Simulation summary

crystal	symmetry	case	theory	remark	result	experiment
MgSn$_{4}$Se$_{5}$	C2/m	keeping the MgPb$_{4}$Se$_{5}$ lattice	PBE0	-	calculated E$_{g}$ 1.0 eV	-
CaLa$_{2}$Co$_{2}$	P2/m	-	DFT-r2SCAN	-	V/N 27 Å3/atom	-
fcc iridium	Fm$\bar{3}$m	-0.8% (111) biaxial strain	DFT-HSE06	-	DOS within ~0.2 eV of E$_{F}$ 0.702 states/eV per atom; average electron speed at the Fermi level 9.704 10⁵ m/s	-
AgCuAl$_{2}$Se$_{4}$	I$\bar{4}$	-	PET-MAD-S 1.6+D3(BJ) (machine-learned potential)	-	V/N 23 Å3/atom	-
CaNiZn	Imma	-	PET-OMat-S (machine-learned potential)	without LO-TO splitting	top zone-centre optical mode 218 1/cm	-
W8SiGe3	P422	-	DFT-PBEsol	-	elastic constant C$_{33}$ 394.6 GPa; elastic constant C$_{44}$ 121.8 GPa; Hill-averaged Poisson ratio 0.343; longitudinal wave velocity of the polycrystalline aggregate 5.023 km s⁻¹; transverse wave speed c$_{T}$ in a polycrystalline solid 2.458 km s⁻¹; Debye temperature Θ$_{D}$ from the average sound velocity 334.0 K	-
Sr$_{2}$Lu$_{2}$AgAuS$_{6}$	Amm2	-	PET-OMAD-S (machine-learned potential)	-	G$_{Hill}$ 20.23 GPa; Hill-averaged Young's modulus 54.02 GPa; highest zone-center phonon frequency of the computed cell 299.4 1/cm; formation energy referenced to the Cmcm phases of SrLuAuS$_{3}$ and SrLuAgS$_{3}$ -0.412 meV per atom; Hill-averaged Poisson ratio 0.335; longitudinal wave velocity of the polycrystalline aggregate 3.528 km s⁻¹	-
PtInSn	F$\bar{4}$3m	-	PET-OMAD-S (machine-learned potential)	-	incompressibility 97 GPa	-
AuIn	Pnma	-	DFT (LDA)	doubtful: it includes the strain energy of another functional's geometry	enthalpy of formation -0.2 eV per atom	AuIn (phase not stated): formation enthalpy = -10.8 kcal/mol (298.15 K)
ordered Ga$_{0.75}$Al$_{0.25}$P$_{0.5}$As$_{0.5}$	R3m	+1% (11$\bar{2}$0) biaxial strain	PET-MAD-S 1.6 (machine-learned potential)	-	E$_{strained}$ − E$_{unstrained}$ 2.133 meV per atom; ⟨σ$_{∥}$⟩ (tension positive) 1.545 GPa	-
Li4AuI2Cl	P2/m	-	r2SCAN+D3(BJ)-ATM+SOC	-	enthalpy of formation -1.3 eV per atom	-
TaNb$_{2}$HfC$_{4}$	P3m1	-	DFT-PBEsol	-	DOS within ~0.2 eV of E$_{F}$ 0.456 states/eV per atom	-
YTiCu	P4/nmm	-	MACE-MPA-0 (machine-learned potential)	-	V/N 21 Å3/atom	-
Mg$_{3}$ZrTi$_{2}$Pd$_{6}$	Immm	-	HISS	-	calculated E$_{g}$ 0.0 eV	-
InAl$_{2}$NAs$_{2}$	P3m1	+3% (0001) biaxial strain	DFT-r2SCAN	-	V/N 21 Å3/atom	-
TiMoRu$_{3}$Co$_{3}$	P$\bar{4}$m2	-	SevenNet-0 (machine-learned potential)	without LO-TO splitting	top zone-centre optical mode 252 1/cm	-
Rh$_{6}$Al$_{2}$B	Fm$\bar{3}$m	-	DFT-PBEsol	-	DOS within ~0.2 eV of E$_{F}$ 0.721 states/eV per atom; G$_{Hill}$ 107.9 GPa; Hill-averaged Young's modulus 281.5 GPa; elastic constant C$_{11}$ 357.6 GPa; elastic constant C$_{12}$ 181.8 GPa; elastic constant C$_{44}$ 123.7 GPa	-
WAl$_{5}$	R$\bar{3}$c	-	PET-OMAD-S (machine-learned potential)	-	V/N 15 Å3/atom	-
Pb4CdS3Se2	I4mm	-	TASK	-	electron effective mass m* 0.23 m_e	-
YAlGa	P$\bar{6}$m2	-	r2SCAN+D3(BJ)-ATM	-	enthalpy of formation -0.7 eV per atom	-
TaBiO$_{5}$	C2/c	keeping the VBiO$_{5}$ lattice	BLYP	-	calculated E$_{g}$ 1.2 eV	-
chalcopyrite zinc tin nitride	I$\bar{4}$2d	+1% (001) biaxial strain	DFT-HSE06	-	lowest optical-branch frequency at the BZ center (negative for an imaginary mode) 148.9 1/cm	-
K$_{3}$P (potassium phosphide)	P6$_{3}$/mmc	+2.4% (0001) biaxial strain	PET-OMat-S (machine-learned potential)	-	E$_{strained}$ − E$_{unstrained}$ 4.215 meV per atom; ⟨σ$_{∥}$⟩ (tension positive) 0.733 GPa	-
Ag$_{5}$Y	P4/mmm	-	BEEF-vdW	without LO-TO splitting	top zone-centre optical mode 143 1/cm	-
ordered Mg$_{0.5}$Zn$_{0.5}$Ti	P4mm	-	MACE-MPA-0 (machine-learned potential)	doubtful: it relaxed to a cell whose proportions differ from the given one's by over 8%; without LO-TO splitting	top zone-centre optical mode 240 1/cm	-
B$_{3}$N$_{2}$P	I$\bar{4}$m2	+1.5% (110) biaxial strain	DFT-PBEsol	without LO-TO splitting	top zone-centre optical mode 1012 1/cm	-
SrCu3O4	Cmmm	-1.5% uniaxial strain along [010], other dimensions held	DFT-PBEsol	doubtful; without LO-TO splitting	top zone-centre optical mode 572 1/cm	-
Ca2Co2O5	Ima2	-	DFT-r2SCAN	not the ground state; doubtful: the cell's symmetry or starting geometry may have kept it from a lower structure	V/N 12 Å3/atom	Ca2Co2O5 (Pbcm): volume = 12.01 Å³/atom (300 K, diffraction)
Pt8B3C	P422	on the lattice of Fe8B3C	DFT-r2SCAN	-	mean NN distance 2.145 Å; mean distance between the platinum site and the 15 closest atoms 2.495 Å	-
Sr6STeSe4	#12	-	SCAN	doubtful: it includes the strain energy of another functional's geometry	enthalpy of formation -2.3 eV per atom	-
Cs$_{2}$SnHgBr$_{6}$	R$\bar{3}$	(0001)-plane biaxial strain: +3.6%, cell clamped out of plane	mTASK	-	calculated direct gap E$_{g}$,dir 1.559 eV	-
CuRh$_{3}$	P4/mmm	-	PET-OMat-S (machine-learned potential)	without LO-TO splitting	top zone-centre optical mode 242 1/cm	-